Calculated properties

B5P3AsSb (R3m, no. 160) | PET-OMAD-S (machine-learned potential) (remark: without LO-TO splitting) | top optical phonon 774 cm⁻¹
Al2TaNbO8 (I-4) | MACE-MPA-0 (machine-learned potential) (remark: without LO-TO splitting) | top optical phonon 766 cm⁻¹
delta2-molybdenum mononitride | DFT-r2SCAN (remark: without LO-TO splitting) | top optical phonon 560 cm⁻¹
Ru11W (R32, no. 155) | PET-MAD-S 1.6 (machine-learned potential) (remark: without LO-TO splitting) | top optical phonon 238 cm⁻¹
CaF2-type cobalt disilicide | DFT-PBEsol (remark: without LO-TO splitting) | top optical phonon 345 cm⁻¹
Mg2Li2CS (P4mm, no. 99) | DFT-PBEsol (remark: without LO-TO splitting) | top optical phonon 513 cm⁻¹
ZnMnSb2O7 (C2, no. 5) | SevenNet-0 (machine-learned potential) (remark: without LO-TO splitting) | top optical phonon 810 cm⁻¹
ZnCdSSe (P3m1, no. 156), +1% isotropic strain within the (0001) plane | DFT-PBE (remark: without LO-TO splitting) | top optical phonon 277 cm⁻¹
Fe2AsBr (R-3m, no. 166) | PET-OMat-S (machine-learned potential) (remark: without LO-TO splitting) | top optical phonon 287 cm⁻¹
CaF2-type nickel disilicide, uniaxial strain ε = +2.4% along [001] | MACE-MPA-0 (machine-learned potential) (remark: without LO-TO splitting) | top optical phonon 274 cm⁻¹
InYN2 (P-3m1, no. 164) | DFT-PBEsol (remark: without LO-TO splitting) | top optical phonon 577 cm⁻¹
MgCdZn6S8 (P-42m) | DFT-PBE (remark: without LO-TO splitting) | top optical phonon 369 cm⁻¹
NaTiS2 (R-3m) | PET-OMat-S (machine-learned potential) (remark: without LO-TO splitting) | top optical phonon 356 cm⁻¹
Cu3InO2 (R-3m, no. 166), ε_biax = +3.6% in the (0001) plane, all other strains zero | DFT-PBEsol (remark: without LO-TO splitting) | top optical phonon 614 cm⁻¹
ZnCr2O4 (Fd-3m), +2.4% biaxial strain in the (001) plane | DFT-PBEsol (remark: not the ground state; without LO-TO splitting) | top optical phonon 639 cm⁻¹ [measured: unstrained ZnCr2O4 (cubic spinel, Fd-3m): highest zone-centre phonon = 688 cm⁻¹ (single crystal, 300 K, Raman scattering)]
ordered W0.5Mo0.5N (Pmm2, no. 25) | SevenNet-0 (machine-learned potential) (remark: without LO-TO splitting) | top optical phonon 508 cm⁻¹